LaNiO2 (P4/mmm) by r²SCANh => bulk modulus 162 GPa
dolerophanite (Cu2O(SO4)) by B3LYP => calculated band gap 3.37 eV
NiAs-type PtPb by r²SCAN+rVV10, corrected for spin-orbit coupling => formation energy -0.21 eV per atom; vs expt.: formation enthalpy = -69.39 kJ/mol (high-temperature direct synthesis calorimetry)
rock-salt BaO by r²SCAN0 => bulk modulus 80 GPa; vs expt.: bulk modulus = 74.06 GPa (298 K, isothermal)
Cs2Sb (Pnma) by optB86b-vdW => lattice constant a 15.966 Å, lattice constant b 6.301 Å, lattice constant c 11.120 Å; vs expt.: a = 15.985, b = 6.319, c = 10.995 Å (diffraction, on the paper's own axes)
K3B6O10Cl (R3m), based on the r2SCAN crystal structure by DD-RSH-CAM => calculated band gap 9.35 eV
chalcopyrite ZnSnP2 (I-42d) by PBE0 => formation energy -0.27 eV per atom; vs expt.: formation enthalpy = -86.6 kJ/mol
calcite-type VBO3 (R-3c) by DFT (PBEsol) => lattice constant a 4.597 Å, lattice constant c 14.387 Å; vs expt.: a = 4.573, c = 14.32 Å (diffraction)
alunite (KAl3(SO4)2(OH)6) by MS2 => lattice constant a 6.990 Å, lattice constant c 17.381 Å; vs expt.: a = 6.982, c = 17.32 Å (alunite)
matlockite-type BaClF (P4/nmm) by rVV10 => bulk modulus 49 GPa; vs expt.: bulk modulus = 62 GPa
marcasite-type RuAs2 (Pnnm), on the r2SCAN structure by r²SCANh => calculated band gap 1.01 eV; vs expt.: optical gap = 0.8 eV (powder, 295 K, approximate, diffuse reflectance)
Cs2SnI6 (Fm-3m) by DFT (PBE) (remark: without LO-TO splitting) => highest zone-center phonon 150 cm⁻¹
L12 Pd3Sn (Pm-3m) by r²SCAN0 => volume 15.7 Å³ per atom; vs expt.: volume = 15.61 Å³/atom (diffraction)
NaCl-type SnTe by MS2 => lattice constant a 6.344 Å; vs expt.: a = 6.313 Å (300 K)
chalcopyrite CuInSe2 (I-42d) by PBE+D3 => bulk modulus 60 GPa; vs expt.: bulk modulus = 62 GPa (chalcopyrite)
pyrite-type PtAs2 by vdW-DF2 => elastic constant C33 205 GPa, elastic constant C44 48.7 GPa, elastic constant C66 48.7 GPa